## rhombohedral Sb2Te3 in R-3m
PET-OMat (a learned potential that was trained on PBE), at its own relaxed structure and not DFT's results
cell volume per atom: 36.2 Å^3/atom
measured: volume 31.97 Å³/atom (302 K, diffraction)

## Li2In2SiSe6 in Cc
r2SCAN meta-GGA results
unit cell dimension a: 12.769 Å
unit-cell parameter b: 7.459 Å
lattice parameter c: 12.701 Å
lattice angle β: 109.73 deg
measured: a = 12.621, b = 7.379, c = 12.58 Å (single crystal, 296 K, single-crystal diffraction, on the paper's own axes)

## Y2Mo4O15 in P21/c
r2SCAN meta-GGA results
computed minimum direct energy gap: 3.81 eV

## europium hexaboride in Pm-3m
DFT (PBEsol) results
C33: 453 GPa
C44: 62.2 GPa
C66: 62.2 GPa
measured: C44 60 GPa (single crystal, 200 K, ultrasonic)

## jamesonite (Pb4FeSb6S14)
vdW-DF3-opt2 results
cell volume per atom: 23.3 Å^3/atom
measured: volume 23.81 Å³/atom (diffraction)

## indium monoantimonide
r2SCAN meta-GGA results
longitudinal elastic wave velocity: 3.61 km/s
Debye temperature: 201 K
measured: longitudinal speed of sound 3.8 km/s, Debye temperature 200 K (zincblende, from elastic constants)

## thortveitite-type dimanganese diphosphate
DFT (PBE) results
computed VBM–CBM gap: 2.56 eV

## cubic Laves phase yttrium dialuminide
B3LYP results
bulk modulus K: 79 GPa
measured: bulk modulus 80 GPa

## zinc monoarsenide in Pbca, using the r²SCAN-relaxed structure
r2SCAN0 results
computed VBM–CBM gap: 1.72 eV
measured: band gap 0.9 eV (diffuse reflectance)

## ilmenite iron titanium trioxide
LAK results
net magnetization: 0.80 μ_B/atom

## cubic Laves phase lanthanum dialuminide
revPBE results
unit cell dimension a: 8.196 Å
measured: a = 8.16 Å (C15 (Cu2Mg type))

## α-strontium monoaluminate, using the r²SCAN-relaxed structure
G0W0 from r2SCAN, plus r2SCAN's shift by spin-orbit coupling results
computed minimum direct energy gap: 7.41 eV
measured: band gap 6.5 eV

## Rb(H2SeO3)(HSeO3) in P212121
BEEF-vdW results
cell volume per atom: 15.7 Å^3/atom
measured: volume 13.74 Å³/atom (diffraction)

## cadmium selenochromite spinel
AM05 results
longitudinal elastic wave velocity: 4.30 km/s
transverse speed of sound: 2.12 km/s
Debye temperature: 252 K
measured: Debye temperature 360 K (spinel, 90 K)

## BaMgF4 in Cmc21, on the r2SCAN structure
AFQMC results
remark: in a supercell of 12 atoms, carried to the infinite crystal by the RPA
cell volume per atom: 14.4 Å^3/atom
measured: volume 14.53 Å³/atom (250 K, diffraction)

## xenotime thulium(III) phosphate
BEEF-vdW, Reuss's bound, as under hydrostatic pressure results
bulk modulus K: 135 GPa
measured: bulk modulus 144 GPa (zircon, 300 K, high-pressure XRD)